Cu3PdSr4 [Pmm2, no. 25] by MACE-MPA-0 (machine-learned potential) => formation energy -0.23 eV per atom
CuOI [Pna21] by rVV10 => formation energy -0.49 eV per atom
Cd11Mn3 [C2/m, no. 12] by r²SCAN (remark: doubtful: it includes the strain energy of another functional's geometry) => formation energy 0.09 eV per atom
SnGeSe4 [P-42c, no. 112] by DFT-LDA (remark: doubtful: it relaxed to a cell whose proportions differ from the given one's by over 8%) => formation energy -0.22 eV per atom
Mn2La2CSi2 [C2/m, no. 12] by r²SCAN => formation energy -0.48 eV per atom
SnAgMn2S4 [I-4, no. 82] by MACE-MPA-0 (machine-learned potential) => formation energy -0.42 eV per atom
ZnCdMg2O4 [Pm, no. 6] by WC (remark: doubtful: it includes the strain energy of another functional's geometry) => formation energy -1.93 eV per atom
Pt2Si [P63/mmc] by SevenNet-l3i5 (machine-learned potential) => formation energy -0.48 eV per atom; vs measured: Pt2Si (I4/mmm): formation enthalpy = -213 kJ/mol (298 K)
magnesium hexafluorotitanate [R-3, no. 148] by DFT-LDA (remark: doubtful: it includes the strain energy of another functional's geometry) => formation energy -3.69 eV per atom
HgZn5Se6 [P1, no. 1] by DFT-LDA (remark: doubtful: it includes the strain energy of another functional's geometry) => formation energy -0.43 eV per atom
Cu3AsSe4 [Pm] by HSE (remark: doubtful: it includes the strain energy of another functional's geometry) => formation energy -0.12 eV per atom; vs measured: Cu3AsSe4 (I-42m): formation enthalpy = -150 kJ/mol, or -0.19 eV per atom (at 298 K, by electromotive force measurements)
Zn6Sc2Ca [P6/mmm, no. 191] by GGA-PBEsol => formation energy -0.31 eV per atom
HfPd2Ge2 [I4/mmm, no. 139] by rVV10 => formation energy -0.32 eV per atom
AlCoY3S7 [P63, no. 173] by r²SCAN (remark: doubtful: it includes the strain energy of another functional's geometry) => formation energy -1.82 eV per atom
PtWTa2Se8 [P-6m2, no. 187] by r²SCAN+D3(BJ) => formation energy -0.58 eV per atom
Pt2YGe2 [I4/mmm, no. 139] by HSE => formation energy -0.96 eV per atom
calcium tungstate [I41/a, no. 88] by r²SCAN => formation energy -2.87 eV per atom; vs measured: formation enthalpy = -387 kcal/mol, or -2.8 eV/atom (298 K)
SrLaO4 [C2/m], C2/m order with 64% unlike pairs by GGA-PBEsol => formation energy -2.38 eV per atom
BiSn2Ni3 [Cmcm, no. 63] by HSE (remark: doubtful: it includes the strain energy of another functional's geometry) => formation energy -0.22 eV per atom
PbIrNb [F-43m, no. 216] by GGA-PBEsol => formation energy -0.14 eV per atom
AlCo2 [P63/mmc, no. 194] by BEEF-vdW => formation energy -0.18 eV per atom
CS2 [Pnma] by GGA-PBEsol (remark: doubtful: it includes the strain energy of another functional's geometry) => formation energy 0.37 eV per atom
Cd2SSe [I41/amd, no. 141] by mBEEF (remark: doubtful: it includes the strain energy of another functional's geometry) => formation energy -0.53 eV per atom
Pb3HgSe2Te2 [R3m, no. 160] by r²SCAN => formation energy -0.44 eV per atom